Y2CN2O2 (P-3m1) was studied in r2SCAN, where its static dielectric constant κ equals 10.9. Al₃BP₃Sb (Amm2) was studied in PBEsol (remark: doubtful), where its static dielectric constant κ equals 11.7. Within r²SCAN+D4, SrCaO2 (P-4m2) is found to have a static dielectric constant κ of 6.8. beta-CuAlO₂ was studied in PBEsol (remark: doubtful), where its static dielectric constant κ equals 10.0. In the lab, CuAlO2 (R-3m) shows a static permittivity of 9.3 (single crystal, in the basal plane, infrared reflectance and fringe fit). CsKScInCl₆ (R3) was studied in r2SCAN, where its static dielectric constant κ equals 11.9. PbMg4S3Se2 (C2/m) was studied in PBEsol, where its static dielectric constant κ equals 25.9. Li2HF (C2/m) was studied in PBEsol, where its static dielectric constant κ equals 9.8. Within r2SCAN, Li₂NaInI₄ (P2/m) is found to have a static dielectric constant κ of 22.8. SiGeO₄ (Pnc2) was studied in r²SCAN+D3(BJ)-ATM, where its static dielectric constant κ equals 12.1. HgMg₃S₂Se₂ (Pmm2) was studied in PBEsol, where its static dielectric constant κ equals 9.7. Mg3HfTi2N6 (C2/m) was studied in PBEsol (remark: doubtful), where its static dielectric constant κ equals 403.4. Within r²SCAN+D3(BJ)-ATM, GaAlS₃ (Cc) (uniaxial [001] strain of +1.5%) is found to have a static dielectric constant κ of 8.6. CdSiBr₆ (R3̄) was studied in PBEsol (remark: doubtful), where its static dielectric constant κ equals 16.2. LaY3O6 (Cm) was studied in PBEsol, where its static dielectric constant κ equals 22.2. Cs2NaIrCl6 (Fm-3m) (+1.6% uniaxial strain along [110], other dimensions held) was studied in PBEsol, where its static dielectric constant κ equals 7.4. BiOF (P6₃mc) was studied in r²SCAN+D3(BJ)-ATM, where its static dielectric constant κ equals 126.6.